DFT results

## FeCo6Ni (space group P-6m2)
r²SCAN results
mean atomic volume: 10.8 Å³/atom

## LuBiO4 (space group I41/amd)
HSE06+D3 results
mean atomic volume: 14.6 Å³/atom

## Ba35ZnO36 (space group Cm)
r2SCAN0 results
mean atomic volume: 20.2 Å³/atom

## KHf2N3 (space group P63/mmc)
r²SCAN results
mean atomic volume: 13.8 Å³/atom

## Hg (space group Fm-3m)
r2SCAN+rVV10 results
mean atomic volume: 24.7 Å³/atom
experimental value: Hg (P21/c): volume 45.13 Å³/atom (diffraction)

## W2MoCl6 (space group Cmce)
r2SCAN+rVV10 results
mean atomic volume: 24.6 Å³/atom

## LaNb3O6 (space group P6322)
r²SCAN results
mean atomic volume: 13.6 Å³/atom

## Sc5Hf6N12 (space group C2/m)
r²SCAN results
mean atomic volume: 11.9 Å³/atom

## Ni7Si (space group Fm-3m)
r²SCAN results
mean atomic volume: 10.5 Å³/atom

## Gd3Be4ScAl4O16 (space group Pm)
r²SCAN results
mean atomic volume: 10.4 Å³/atom

## CaIn2Te2Se2 (space group R-3m)
HSE06+D3 results
mean atomic volume: 31.6 Å³/atom

## Mg9PtAu8Sn9 (space group I-4m2)
r²SCAN results
mean atomic volume: 22.1 Å³/atom

## titanium monosilicide (space group Cmcm)
r²SCAN results
mean atomic volume: 14.8 Å³/atom

## SrIrO4 (space group Pnma)
r²SCAN results
mean atomic volume: 15.5 Å³/atom

## Ba2Ti7O10 (space group I4/mmm)
r²SCAN results
mean atomic volume: 12.8 Å³/atom

## SrLa6ThZr6N14 (space group R-3)
r²SCAN results
mean atomic volume: 15.1 Å³/atom